Computed values

Q: What does r2SCAN+rVV10 with HSE06 band edges give for SiC (110) [F-43m]/cubic GaN (110)?
A: The valence band offset E_v(SiC) − E_v(GaN) is 0.634 eV and the conduction band offset E_c(SiC) − E_c(GaN) is -0.147 eV.
Experimentally, the interface of GaN with SiC has a valence band offset of 0.48 eV (in size, (0001) face, type II, capacitance-voltage). Experimentally, the interface of SiC with GaN has a conduction band offset of 0.62 eV (in size, on 6H-SiC, type-II).

Q: What does r2SCAN+rVV10 with HSE06 band edges give for the cubic MgPd (110)/tetragonal GeO2 (110) contact (remark: this method failed a lab check: a barrier's change between two metals on one substrate)?
A: The Φ_Bn is 0.112 eV and the Φ_Bp is 3.64 eV.

Task: estimate the r2SCAN+rVV10 result for the cubic Ta (110)/cubic Fe (110) interface.
Answer: work of separation W_sep 5.20 J m⁻², shortest nearest-neighbor distance across the interface 2.59 angstrom and contact potential difference (CPD) -0.0634 eV

Task: estimate the HSE06 + spin-orbit coupling result for the junction between MgSe and CdS1−xSex (x = 0.875) grown on MgSe(110).
Answer: conduction band offset E_c(CdS0.125Se0.875) − E_c(MgSe) -1.20 eV, valence band offset E_v(MgSe) − E_v(CdS0.125Se0.875) -0.917 eV, computed bandgap of MgSe 3.52 eV and computed bandgap of CdS0.125Se0.875 1.40 eV

Q: What does r2SCAN+rVV10 with HSE06 band edges give for cubic CdTe (110)/tetragonal HfGeO4 (001), lattice match 2?
A: The valence band offset E_v(CdTe) − E_v(HfGeO4) is 3.44 eV and the conduction band offset E_c(CdTe) − E_c(HfGeO4) is -1.51 eV.

Q: What does r2SCAN+rVV10 give for the orthorhombic BaB2Se6 (001)/tetragonal CoF2 (100) interface?
A: The work of separation W_sep is 0.459 J m⁻², the shortest nearest-neighbor distance across the interface is 2.48 angstrom and the interface dipole potential is -0.377 eV.

Task: estimate the r2SCAN+rVV10 with HSE06 band edges result for cubic Mg2Ge (110)/TiO2 (110) [P4_2/mnm].
Answer: valence band offset E_v(Mg2Ge) − E_v(TiO2) 3.18 eV and conduction band offset E_c(Mg2Ge) − E_c(TiO2) 0.232 eV

Q: What does r2SCAN+rVV10 give for the orthorhombic TaB (010)/tetragonal BaTiO3 (100) interface (remark: this method failed a lab check: work of separation)?
A: The work of separation W_sep is 3.26 J m⁻².

Q: What does r2SCAN+rVV10 give for the tetragonal Sn (110)/tetragonal BaZrN2 (001) interface (remark: this method failed a lab check: work of separation)?
A: The work of separation W_sep is 1.11 J m⁻².

Task: estimate the r2SCAN+rVV10 with HSE06 band edges result for In(101) on YPO4(100) (zircon structure).
Answer: Φ_Bn 3.04 eV

Q: What does HSE06 with r2SCAN's spin-orbit shift give for a bilayer with CdI2 on top of SnSe2?
A: The computed bandgap of SnSe2 is 1.45 eV and the computed bandgap of CdI2 is 3.12 eV.

Q: What does r2SCAN+D4 give for α-GeTe [R3m]?
A: The volume is 28 Å³ per atom.
In the lab, GeTe (Fm-3m) shows a volume of 27.27 Å³/atom (diffraction).

Q: What does r2SCAN+rVV10 with HSE06 band edges give for the Au (111)/polar orthorhombic hafnia-structured HfO2 (210) interface?
A: The Φ_Bn is 3.37 eV.
When Au on HfO2 is measured, the Schottky barrier for electrons is 3.7 eV (film, internal photoemission).

Q: What does r2SCAN+rVV10 with HSE06 band edges give for P6/mmm LaZn5(0001) on P212121 KAs(001) (remark: this method failed a lab check: a barrier's change between two metals on one substrate)?
A: The Φ_Bn is 0.546 eV and the Φ_Bp is 0.800 eV.

Q: What does r2SCAN+rVV10 with HSE06 band edges give for the cubic Au (110)/orthorhombic LaOS (111) contact, lattice match 2 (remark: this method failed a lab check: a barrier's change between two metals on one substrate)?
A: The Φ_Bn is 1.61 eV and the Φ_Bp is 0.901 eV.

Q: What does r2SCAN+rVV10 give for the cubic Pt (100)/rhombohedral LaCuO3 (01-12) interface, lattice match 3?
A: The work of separation W_sep is 3.15 J m⁻², the shortest nearest-neighbor distance across the interface is 2.02 angstrom and the contact potential difference (CPD) is -0.520 eV.

Q: What does r2SCAN+rVV10 give for the hexagonal Mg (0001)/tetragonal ZrH2 (101) interface?
A: The work of separation W_sep is 1.43 J m⁻², the shortest nearest-neighbor distance across the interface is 2.10 angstrom and the contact potential difference (CPD) is 0.0231 eV.

Task: estimate the r2SCAN+rVV10 result for the orthorhombic Ti2Se (100)/orthorhombic Cu2SnTe3 (010) interface.
Answer: work of separation W_sep 2.06 J m⁻², shortest nearest-neighbor distance across the interface 2.45 angstrom and contact potential difference (CPD) -0.797 eV

Task: estimate the r2SCAN+rVV10 result for the orthorhombic SiSe2 (110)/orthorhombic Sr3Sn2O7 (100) interface.
Answer: work of separation W_sep 0.246 J m⁻², shortest nearest-neighbor distance across the interface 3.09 angstrom and interface dipole potential 0.243 eV

Task: estimate the r2SCAN+rVV10 with HSE06 band edges result for the monoclinic Pd5B2 (100)/cubic GaP (110) contact (remark: this method failed a lab check: a barrier's change between two metals on one substrate).
Answer: Φ_Bn 1.32 eV and Φ_Bp 0.894 eV

Task: estimate the r2SCAN+rVV10 with HSE06 band edges result for Pm-3n Nb3Au(100) on Pnma CaTiO3(010) (remark: this method failed a lab check: a barrier's change between two metals on one substrate).
Answer: Φ_Bn 0.243 eV and Φ_Bp 3.68 eV

Task: estimate the r2SCAN+rVV10 with HSE06 band edges result for F-43m SiGe(110) on Cmc21 Sr2Nb2O7(010).
Answer: valence band offset E_v(SiGe) − E_v(Sr2Nb2O7) 3.71 eV and conduction band offset E_c(SiGe) − E_c(Sr2Nb2O7) 0.667 eV

Q: What does r2SCAN+rVV10 give for Pm-3m BaNbO3(110) on Pnnm CaBr2(010) (remark: this method failed a lab check: work of separation)?
A: The work of separation W_sep is 0.727 J m⁻².

Task: estimate the r2SCAN+rVV10 result for the trigonal SiTe2 (0001)/hexagonal Mg (0001) interface.
Answer: work of separation W_sep 1.05 J m⁻², shortest nearest-neighbor distance across the interface 2.71 angstrom and contact potential difference (CPD) 1.16 eV

Task: estimate the r2SCAN+rVV10 result for P63/mcm Hf5Ge3(10-10) on P63/mmc Al5C3N(0001).
Answer: shortest nearest-neighbor distance across the interface 2.51 angstrom and interface dipole potential 0.987 eV

Q: What does r2SCAN+rVV10 give for the cubic NdTe (100)/rhombohedral Bi2Te2Se (0001) interface (remark: this method failed a lab check: work of separation)?
A: The work of separation W_sep is 0.440 J m⁻².

Q: What does r2SCAN+rVV10 give for the hexagonal ZnS (0001)A [4H polytype]/cubic AlP (111)B interface, lattice match 2?
A: The work of separation W_sep is 2.68 J m⁻², the shortest nearest-neighbor distance across the interface is 2.35 angstrom and the interface dipole potential is -0.303 eV.

Task: estimate the r2SCAN+rVV10 result for the cubic VIr3 (100)/tetragonal ZnGa2Se4 (100) interface (remark: this method failed a lab check: work of separation).
Answer: work of separation W_sep 2.56 J m⁻²

Q: What does r2SCAN+rVV10 give for the tetragonal SrZnF4 (001)/cubic Cu3NbS4 (100) interface?
A: The shortest nearest-neighbor distance across the interface is 2.04 angstrom.

Q: What does r2SCAN+rVV10 with HSE06 band edges give for a bilayer with WSeS on top of MoSe2?
A: The conduction band offset E_c(WSeS) − E_c(MoSe2) is -0.155 eV.

Q: What does r2SCAN with HSE06 band edges give for Pb3Ir on amorphous HfO2 (remark: a learned potential made the glass; doubtful)?
A: The Φ_Bp is 3.70 eV.

Task: estimate the r2SCAN+rVV10 result for the hexagonal LaGa2 (0001)/orthorhombic Cu2HgSiS4 (010) interface (remark: this method failed a lab check: work of separation).
Answer: work of separation W_sep 2.31 J m⁻²